| crystal | space group | system | method | remark | WF [eV] | expt. |
|---|---|---|---|---|---|---|
| Sn3CGe2 | P3m1 | (11-20) surface, 6.2 Å film | r2SCAN | - | 4.57 | - |
| In | - | (110) surface slab, about 13 Å thick, with W for the outermost In | PW91 | - | 5.13 | - |
| (110)-oriented orthorhombic TiNbCu₄ surface | No. 38 | 5.7 Å film | WC | - | 3.61 | - |
| CaSi₂ | - | (11-20) surface slab, about 12 Å thick | PBEsol+D3(BJ) | - | 3.99 | - |
| rhombohedral Sb₂STe₂ | No. 160 | atomically thin sheet, 3 layers | LDA | doubtful | 4.20 | Sb2STe2 (R-3m): work function 5 eV (single crystal, (0001) face, two-photon photoemission) |
| (001)-oriented fcc Al surface | - | 6.0 Å film | LDA | - | 4.49 | work function 4.41 eV (fcc, (001) face) |
| (111)-oriented fluorite-type AuGa₂ surface | - | 14.1 Å film | PBEsol+D3 | - | 4.35 | - |
| (110)-oriented tetragonal Ta₃Mo₃N₄ surface | No. 99 | 8.6 Å film | PBE | - | 3.51 | - |